| Crystal | Space group | System | Functional | Remark | Result | experimental value |
|---|---|---|---|---|---|---|
| As1 Ga1 In1 N1 | R3m | +1% uniaxial deformation along [0001] | SevenNet-l3i5 (machine-learned potential) | - | energy relative to the unstrained cell 0.711 meV/atom; uniaxial stress, positive in tension 1.143 GPa | - |
| Al1 B7 N8 | Cm | +3% biaxial strain parallel to (001) | PBE0@PBE | - | theoretical band gap 5.75 eV | - |
| C1 Hf1 N2 Nb2 | P-3m1 | - | DFT (PBE) | - | resistivity times mean free path, ρλ (along c) 9.073 10⁻¹⁶ Ω m² | - |
| Hg4SeS3 | P-43m | - | DFT (PBEsol) | - | density 7.717 g/cm³; mean distance to the nearest neighbour 2.565 Å; lattice constant a 5.947 Å; mean distance from the Hg site to its 4 nearest neighbours 2.576 Å | - |
| Cd2STe | R3m | +1% uniaxial strain along [1-100] | Stillinger-Weber (force field) | - | energy relative to the unstrained cell 0.586 meV/atom; uniaxial stress, positive in tension 0.649 GPa | - |
| Ta2 W3 | C2/m | - | PET-OMat-S (machine-learned potential) | - | lowest optical phonon at the zone centre (negative if imaginary) 116.2 cm⁻¹ | - |
| B2 CoAl | Pm-3m | - | PW91 | - | density of states within about 0.2 eV of the Fermi level 0.427 states/eV per atom; mean Fermi velocity 2.823 10⁵ m/s; Drude plasma energy (mean over directions) 3.949 eV; resistivity times mean free path, ρλ (mean over directions) 17.32 10⁻¹⁶ Ω m² | - |
| alpha-molybdenum diboride | P6/mmm | -3% biaxial (0001) strain at constant perpendicular cell length | PET-OMAD-S (machine-learned potential) | without LO-TO splitting | top optical phonon 972 cm-1 | - |
| Ba3 Nb1 O9 Ti2 | P4/mmm | - | LAK | doubtful: it includes the strain energy of another functional's geometry | energy of formation -3.38 eV/atom | - |
| aluminum nitride | - | 2D slab | SCAN | - | theoretical smallest direct gap 4.123 eV | - |
| Cr2 O10 Sr5 V1 | I4mm | - | PBE+U | - | energy of formation -2.71 eV/atom | - |
| sodium disilicate | Ccc2 | - | GLLB-SC | - | theoretical band gap 8.76 eV | - |
| NaCl-type thulium nitride | - | - | DFT (r2SCAN) | doubtful: it includes the strain energy of another functional's geometry | energy of formation -1.71 eV/atom | formation enthalpy = -334 kJ/mol (rock salt) |
| S6 Sn2 Ta1 | P-3m1 | - | PBE+D3(BJ) | - | energy of formation -0.69 eV/atom | - |
| Ag1 Cu1 Zr4 | C2/m | - | DFT-LDA | - | density of states within about 0.2 eV of the Fermi level 0.689 states/eV per atom | - |
| copper(II) sulfide | P4₂/mmc | - | DFT (PBEsol) | - | volume 17.4 Å³/atom | CuS (P63/mmc): volume = 17.01 Å³/atom (diffraction) |
| Si2 Ti1 V1 | Pmmm | - | PET-MAD-S 1.6 (machine-learned potential) | - | shear modulus (Hill average) 69.84 GPa; Young's modulus (Hill average) 181.0 GPa; Poisson's ratio (Hill average) 0.296; longitudinal speed of sound in a polycrystal 7.129 km/s; transverse speed of sound in a polycrystal 3.839 km/s; elastic Debye temperature 534.9 K | - |
| Ge2Au2Te5 | P-3m1 | - | DFT-LDA | doubtful | density of states within about 0.2 eV of the Fermi level 0.433 states/eV per atom | - |
| Hf3 S6 Se2 Zr1 | Cm | +2.4% biaxial strain parallel to (100) | vdW-DF-C09 | - | theoretical band gap 0.63 eV | - |
| As1 Ca3 Sb1 | Pm-3m | -1.2% uniaxial deformation along [110] | PET-OMat-S (machine-learned potential) | - | lowest optical phonon at the zone centre (negative if imaginary) -61.29 cm⁻¹ | - |
| KAgBr2 | P-3m1 | on the lattice of KAgCl2 | HSE06@PBE | - | theoretical smallest direct gap 3.986 eV | - |
| B1 tantalum carbide | - | -1.5% uniaxial deformation along [001] | DFT (PBE) | - | density of states within about 0.2 eV of the Fermi level 0.310 states/eV per atom; mean Fermi velocity 9.669 10⁵ m/s; energy relative to the unstrained cell 6.251 meV/atom; uniaxial stress, positive in tension -12.28 GPa | - |
| Cr3 Fe3 Sn2 | P-6m2 | -2% uniaxial deformation along [0001] | DFT (PBE) | - | density of states within about 0.2 eV of the Fermi level 0.721 states/eV per atom; spin polarisation near the Fermi level 22.65 %; largest spin moment on one atom 2.183 μB; energy relative to the unstrained cell 4.606 meV/atom; uniaxial stress, positive in tension -4.993 GPa | - |
| MgAg2In | Fm-3m | - | DFT (PBE) | - | density of states within about 0.2 eV of the Fermi level 0.216 states/eV per atom; mean Fermi velocity 13.74 10⁵ m/s; Drude plasma energy (mean over directions) 7.469 eV; resistivity times mean free path, ρλ (mean over directions) 12.20 10⁻¹⁶ Ω m² | - |